Crystal	Symmetry	System	Functional	Remark	Result	measured
MgIn3	Pm-3m	-	MACE-MPA-0 (machine-learned potential)	-	average volume per atom 25.1 Å^3/atom	-
CuPt-ordered GaP0.5As0.5	-	biaxially strained by +2.25% in the (0001) plane	RPBE	-	computed smallest valence-to-conduction band gap at the same k-point 0.341 eV	GaP0.5As0.5 (alloy, F-43m): smallest direct gap 2.04 eV (polycrystal, 1e+17 carriers per cm³, 300 K, electroreflectance)
InBPSb	R3m	-	PET-OMat-S (machine-learned potential)	-	elastic stiffness constant C44 34.45 GPa; Poisson's ratio from the Hill-averaged bulk and shear moduli 0.244; Vickers hardness H_V from an empirical formula 6.323 GPa; polycrystalline longitudinal sound velocity 4.883 km s⁻¹; polycrystalline transverse sound velocity 2.842 km s⁻¹; θ_D^el 333.6 K	-
Mg3P2	Pn-3m	biaxially strained by -0.75% in the (111) plane	PBE	without LO-TO splitting	top zone-centre optical mode 383 cm-1	-
YScGaN3	P3m1	-	HSE06	-	computed band gap 1.82 eV	-
cassiterite (SnO2)	-	+3% [001] uniaxial strain	PBEsol	without LO-TO splitting	top zone-centre optical mode 727 cm-1	unstrained SnO2 (rutile, P42/mnm): highest zone-centre phonon 777 cm⁻¹ (single crystal, B2g mode)
ZnCr2O4	Fd-3m	ferromagnetic configuration	HSE03	-	highest spin magnetic moment among all atomic sites 2.471 μB	-
FeCr2S4	Fd-3m	-1.2% [110] uniaxial strain	PBEsol	-	computed band gap 0.00 eV	-
Hf	P6/mmm	-	PBE	-	density of states within about 0.2 eV of the Fermi energy 0.765 states/eV per atom; mean magnitude of the group velocity on the Fermi surface 3.810 10⁵ m/s	-
TaTe2	Pnma	-	LDA	-	density of states within about 0.4 eV of the Fermi energy 0.542 states/eV per atom	-
Bi2Ti2O7	Fd-3m	-	r2SCAN	doubtful	reciprocal of the direction-averaged inverse hole effective mass 3.503 m0	-
MnAu	Pm-3m	-	PBEsol	not the ground state; doubtful	enthalpy of formation 0.11 eV per atom	-
ordered Sn0.2Ge0.7Si0.1	R3m	-	PBE	-	enthalpy of formation 0.06 eV per atom	-
Mg2ZnO3	P-3m1	-0.8% [0001] uniaxial strain	r2SCAN	-	computed smallest valence-to-conduction band gap at the same k-point 4.036 eV	-
FeCrSiGe	P21	biaxially strained by +0.5% in the (100) plane	LDA	-	net spin moment 0.40 μB/atom	-
HfPd2Te4Se2	P3m1	biaxially strained by +1.6% in the (0001) plane, cell otherwise fixed	PBE+D3(BJ)	-	⟨d_NN⟩ 2.706 Å; shortest Hf–X distance (X in the first shell) 2.884 Å; d_max from Hf to its first coordination shell 2.892 Å	-
HfGeO4	C2/m	-	PBEsol	doubtful	reciprocal of the direction-averaged inverse hole effective mass 2.303 m0	-
In4GaAlAs6	P3m1	-	r2SCAN	-	computed smallest valence-to-conduction band gap at the same k-point 0.207 eV	-
AlBNP	P-6m2	+1% [11-20] uniaxial strain	RPBE+D3	-	average volume per atom 14.6 Å^3/atom	-
CaGaGeH	P3m1	-	PBE	-	average volume per atom 18.1 Å^3/atom	volume 17.90 Å³/atom (diffraction)
SrCdO2	R-3m	in the SrCaO2 lattice	PBE+D3	-	computed band gap 1.82 eV	-
VO2(B)	-	biaxially strained by +2% in the (100) plane	PBEsol	-	net spin moment 0.33 μB/atom	-
Mg2Zn2S3Se	P3m1	-	PBEsol	-	average volume per atom 21.7 Å^3/atom	-
Rb2ScAgCl6	P4/mmm	+3% uniaxial strain along [110]	PBEsol	-	computed band gap 1.73 eV	-
WSiC2	Pm	-	PET-MAD-S 1.6 (machine-learned potential)	-	G_VRH 90.43 GPa; isotropic Young's modulus in the Voigt–Reuss–Hill (VRH) scheme 240.5 GPa; Poisson's ratio from the Hill-averaged bulk and shear moduli 0.330; polycrystalline longitudinal sound velocity 6.483 km s⁻¹; polycrystalline transverse sound velocity 3.266 km s⁻¹; θ_D^el 482.3 K	-
LuNbO2	R-3m	-	MACE-MPA-0 (machine-learned potential)	-	G_VRH 88.57 GPa; isotropic Young's modulus in the Voigt–Reuss–Hill (VRH) scheme 232.3 GPa; elastic stiffness constant C11 336.2 GPa; elastic stiffness constant C12 164.9 GPa; elastic stiffness constant C13 143.2 GPa; elastic stiffness constant C33 282.8 GPa	-
Sr2InSbN4	C2/m	biaxially strained by -1.5% in the (001) plane	PBE	-	average volume per atom 14.6 Å^3/atom	-
PbBr2	R-3m	-	rev-vdW-DF2	-	mass density 5.714 g/cm^3; ⟨d_NN⟩ 3.058 Å; unit cell dimension a 4.427 Å; c 18.85 Å; mean Br-site bond distance (CN = 3) 3.058 Å	PbBr2 (Pnma): density 6.66 g/cm³
CsCl-type LaHg	Pm-3m	-	PBEsol	-	density of states within about 0.2 eV of the Fermi energy 1.369 states/eV per atom; mean magnitude of the group velocity on the Fermi surface 3.417 10⁵ m/s; melting temperature T_m 1437 K	melting point 1100 °C (congruent)
BaS	P63/mmc	-	PBEsol	without LO-TO splitting	top zone-centre optical mode 231 cm-1	BaS (Fm-3m): highest zone-centre phonon 150 cm⁻¹ (infrared reflection TO mode)
HgCl	I4/mmm	-	PET-OMAD-S+D3(BJ) (machine-learned potential)	without LO-TO splitting	top zone-centre optical mode 264 cm-1	highest zone-centre phonon 279 cm⁻¹ (Raman and infrared spectroscopy)
ordered CdS0.5Se0.5	P3m1	-	SevenNet-l3i5 (machine-learned potential)	-	lowest zone-centre optic mode frequency (negative when imaginary) 38.76 cm-1	-